| Formula | Symmetry | Case | Functional | Remark | Result | expt. |
|---|---|---|---|---|---|---|
| Ca-Au compound CaAu₂ | P6/mmm, #191 | - | DFT-PBEsol | - | K0 70 GPa | - |
| Cu₃AsS₄ | P4̄3m, #215 | biaxial ε∥ = -1.6%, (001) plane | DFT-r2SCAN | - | volume per atom 17.9 Å³ per atom | unstrained Cu3AsS4 (Pmn21): volume = 18.46 Å³/atom (diffraction) |
| barium aluminum gallium oxide (BaAl₂Ga₂O₇) | P6₃/m, #176 | external pressure of 1.5 GPa | DFT-r2SCAN | - | conduction-band effective mass 0.39 mₑ | - |
| hafnium titanium zirconium silicide (HfTiZr₄Si₄) | P4/m, #83 | biaxial ε∥ = +1%, (001) plane | r2SCAN+SOC | - | electronic density of states near the Fermi level (within about 0.2 eV) 0.825 states/eV per atom; total energy per atom referenced to zero strain 3.002 meV/atom; ⟨σ∥⟩ (tension positive) 2.635 GPa | - |
| Zn-Ni compound ZnNi₃ | I4/mmm, #139 | in the unit cell of NbNi₃ | optB88-vdW | - | net magnetic moment μ 0.26 μ_B/atom | - |
| NiPO4 | I41md | - | OFR2 | - | net magnetic moment μ 0.17 μ_B/atom | - |
| Ca₄Mg₂As₂BiSb | Cm, #8 | -0.5% strain applied along the [001] axis | PBE0 | - | theoretical minimum direct band gap 2.330 eV | - |
| A-type lanthanum(III) oxide | - | - | DFT-PBEsol | - | volume per atom 16.0 Å³ per atom | La2O3 (Ia-3): volume = 18.62 Å³/atom (diffraction) |
| Ga₄Cu₂S₆IBr | P1, #1 | external pressure of 6 GPa | DFT-PBEsol | doubtful | directionally averaged hole effective mass (harmonic mean) 0.500 mₑ | - |
| ZnSiSe | P3m1 | - | DFT-PBEsol | without LO-TO splitting | ω_max(Γ) 300 1/cm | - |
| La-Ru-Co-Pb compound La₂Ru₃CoPb₄ | P4̄m2, #115 | - | DFT-PBEsol | - | lowest ω_opt(Γ) (< 0 if imaginary) 29.87 1/cm | - |
| La5Pb2O12 | C2/m | - | SevenNet-0 (machine-learned potential) | - | formation energy per atom -2.60 eV per atom | - |
| Ag-In compound AgIn₅ | I4/mcm, #140 | external pressure of 2 GPa | r2SCAN+D3(BJ) | - | electronic density of states near the Fermi level (within about 0.4 eV) 0.327 states/eV per atom | - |
| InB₃NP₃ | Pm, #6 | external pressure of 6 GPa | PET-OMat-S (machine-learned potential) | - | volume per atom 12.8 Å³ per atom | - |
| Ag₂TeI₆ | R3̄, #148 | - | PET-MAD-S 1.6+D3(BJ) (machine-learned potential) | - | elastic modulus C44 9.16 GPa; ν_VRH 0.272 | - |
| CdNa₂GeO₄ | I4̄, #82 | - | MACE-MPA-0 (machine-learned potential) | - | K0 63 GPa | - |
| ScLaOS₂ | P4/nmm, #129 | - | DFT (LDA) | doubtful: it includes the strain energy of another functional's geometry | formation energy per atom -2.67 eV per atom | - |
| Au-Ag compound AuAg₈ | I4/mmm, #139 | biaxial ε∥ = +0.5%, (001) plane | EAM (force field) | - | volume per atom 17.0 Å³ per atom | - |
| GeSi5 | P3m1 | - | GFN1-xTB (tight binding) | - | volume per atom 22.4 Å³ per atom | - |
| magnesium cobalt copper oxide (Mg₂CoCuO₆) | R3, #146 | - | DFT-PBEsol | - | electronic density of states near the Fermi level (within about 0.2 eV) 0.707 states/eV per atom; spin polarization near the Fermi level -15.16 %; largest on-site spin moment 0.893 μB | - |
| magnesium mercury zinc sulfide (Mg₂HgZnS₄) | Cm, #8 | biaxial ε∥ = -3%, (010) plane | GLLB-SC | - | theoretical E_gap 2.70 eV | - |
| TaV2Nb2Si10 | I4/mmm | at 2.5 GPa | PET-OMat-S (machine-learned potential) | - | volume per atom 13.8 Å³ per atom | - |
| magnesium orthogermanate | I4̄2d, #122 | biaxial ε∥ = +3%, (001) plane | DFT-HSE06 | - | volume per atom 12.5 Å³ per atom | unstrained Mg2GeO4 (Fd-3m): volume = 10.01 Å³/atom (diffraction) |
| AgEuTeF | P4/nmm, #129 | -3% strain applied along the [110] axis | DFT-PBEsol | - | a 4.164 Å; lattice parameter c 9.638 Å; crystallographic density Dx 8.082 g/cm^3; avg. NN distance rNN 2.679 Å; shortest Te–neighbor distance in the first coordination shell 2.861 Å; distance from Te to its farthest first-shell neighbor 2.861 Å | - |
| krypton | P6₃/mmc, #194 | -1% strain applied along the [11̄00] axis | HSE06+D3 | - | conduction-band effective mass 0.52 mₑ | unstrained Kr (solid, Fm-3m): electron mass = 0.5 m_e (from Wannier series of methyl iodide impurity, impurity absorption spectra) |
| C₂H₇N₃S₂ | P1̄, #2 | - | rVV10 | - | conduction-band effective mass 1.77 mₑ | - |
| RhAuGeS₄ | Imma, #74 | biaxial ε∥ = -0.75%, (100) plane | DFT-r2SCAN | - | volume per atom 18.4 Å³ per atom | - |
| ZnBe₂BaB₂O₆F₂ | P3̄, #147 | external pressure of 8 GPa | DFT-r2SCAN | - | conduction-band effective mass 0.64 mₑ | - |
| niobium gallium carbide MAX phase | - | - | DFT-r2SCAN | - | volume per atom 14.4 Å³ per atom | - |
| lead bismuth niobium oxide (Pb₂BiNbO₆) | C2/m, #12 | - | DFT-PBEsol | - | volume per atom 14.8 Å³ per atom | - |
| tristrontium aluminate | I4/mmm, #139 | biaxial ε∥ = -2.4%, (100) plane | MS0 | - | conduction-band effective mass 0.63 mₑ | - |
| ordered Cd₀.₂₅Zn₀.₇₅Se | P4̄m2, #115 | - | DFT-PBEsol | - | polycrystalline shear modulus in the Voigt-Reuss-Hill approximation 24.26 GPa; VRH-averaged elastic modulus E 64.38 GPa; elastic modulus C11 100.9 GPa; elastic modulus C12 31.93 GPa; elastic modulus C13 52.03 GPa | - |